Simulation summary

PET-MAD-S 1.6 (machine-learned potential) run on hexagonal Ru3Rh [P-6m2, hexagonal] finished: energy of formation = 0.00 eV/atom
DFT-LDA run on thiospinel CuTi2S4 [Fd-3m], +1% biaxial strain in the (001) plane finished: volume = 16.9 Å³/atom; vs experiment: unstrained CuTi2S4 (Fd-3m): volume 17.89 Å³/atom (293 K, diffraction)
DFT (PBE) run on orthorhombic Hf2MoN3 [Immm, orthorhombic] finished: density of states within about 0.2 eV of the Fermi level = 0.369 states/eV per atom
optB88-vdW run on hexagonal InTaSe4 [P-6m2, hexagonal], at 2 GPa finished: volume = 23.0 Å³/atom
GW (G0W0@PBE) run on cubic caesium germanium iodide finished: calculated band gap = 1.12 eV; vs experiment: CsGeI3 (phase not stated): band gap 1.6 eV (298 K, direct, p-type, approximate)
DFT (PBEsol) run on MgSnO2 [P21/m] finished: volume = 15.9 Å³/atom
HSE06@PBE run on monoclinic HfZr3O8 [C2/m, monoclinic], at 16 GPa finished: calculated band gap = 5.57 eV
WC+SOC run on Cu3Au-type PdCu3, -2% biaxial strain in the (001) plane finished: density of states within about 0.2 eV of the Fermi level = 0.367 states/eV per atom
hybrid DFT (HSE06) run on tetragonal Sr2FeO3Cl [P4/nmm, tetragonal], spins ferromagnetic finished: net moment = 0.71 μB/atom
DFT (PBEsol) run on trigonal Ti2Se [P-3m1, trigonal] finished: energy of formation = -0.69 eV/atom
DFT (PBEsol) run on tetragonal ScAlN2 [P4/mmm, tetragonal] finished: lowest optical phonon at the zone centre (negative if imaginary) = 190.1 cm⁻¹
DFT (PBEsol) run on orthorhombic tridymite (silicon dioxide) [C2221, orthorhombic], -0.75% biaxial strain in the (001) plane finished: static permittivity = 4.0; vs experiment: unstrained SiO2 (phase not stated): static permittivity 3.9
GFN1-xTB (tight binding) run on 4H-carborundum, started as P63mc (form 1) finished: shear modulus (Hill average) = 135.0 GPa, Young's modulus (Hill average) = 331.8 GPa, energy relative to the P-6m2 structure = -394.7 meV/atom, Poisson's ratio (Hill average) = 0.229, Vickers hardness (empirical estimate) = 20.39 GPa; vs experiment: Young's modulus 440 GPa (mixed 4H and 6H, ceramic, 1 wt% C added, 0.22 wt% O in powder, mainly 6H), Poisson's ratio 0.14 (4H, single crystal, 298 K), Knoop hardness 24.47 GPa (4-layer polytype, ceramic, 300 g load, mixed 4H/6H, powder with 0.22 wt% O); SiC (alpha, P63mc): shear modulus 180 GPa (ceramic, 298 K, sintered, nearly fully dense, B and C sintering aids)
DFT (PBEsol) run on tetragonal Mg2SnSiN4 [I-4, tetragonal], +4.5% biaxial strain in the (001) plane, other dimensions held finished: energy relative to the unstrained cell = 44.19 meV/atom, mean in-plane stress, positive in tension = 12.07 GPa
DFT (PBE) run on Zr3Nb3C2N4 [P4mm] finished: volume = 11.6 Å³/atom
vdW-DF2 run on orthorhombic BiCrS2Br2 [Pmm2, orthorhombic], +2.4% uniaxial strain along [010] finished: calculated band gap = 0.00 eV
DFT (PBE) run on trigonal SnSi7C4Ge4 [P3m1, trigonal], -0.8% biaxial strain in the (0001) plane finished: density of states within about 0.4 eV of the Fermi level = 0.152 states/eV per atom
PET-OMat-S (machine-learned potential) run on monoclinic Ge8Si7C [Cm, monoclinic], -0.8% uniaxial strain along [001] finished: energy relative to the unstrained cell = 0.601 meV/atom, uniaxial stress, positive in tension = -1.139 GPa
optB88-vdW run on tetragonal gallium(III) arsenide (GaAs) [I4mm, tetragonal], at 1.5 GPa finished: density of states at the Fermi level = 0.455 states/eV per atom, mean Fermi velocity = 7.918 10⁵ m/s
DFT (PBE) run on rhombohedral KGdSeTe [R3m, rhombohedral], +1.5% biaxial strain in the (0001) plane finished: volume = 34.0 Å³/atom
PBE+D3(BJ) run on tetragonal ZnSnO2 [P4mm, tetragonal] finished: volume = 16.8 Å³/atom
DFT (PBEsol) run on monoclinic Ir2PtPdSi4 [Pm, monoclinic], -1.2% biaxial strain in the (001) plane finished: density of states within about 0.2 eV of the Fermi level = 0.146 states/eV per atom, energy relative to the unstrained cell = 4.901 meV/atom, mean in-plane stress, positive in tension = -4.588 GPa
WC run on trigonal Cd2Mn2SeTe3 [P3m1, trigonal] finished: calculated band gap = 0.00 eV
DFT (PBE) run on cadmium(II) bromide (CdBr2), ultrathin sheet finished: calculated smallest direct gap = 3.221 eV